Computed values

Within HSE, monoclinic WO3 [P21/c, #14] is found to have an average volume per atom of 13.9 Å³ per atom. In experiments on it, the volume is 13.24 Å³/atom (diffraction).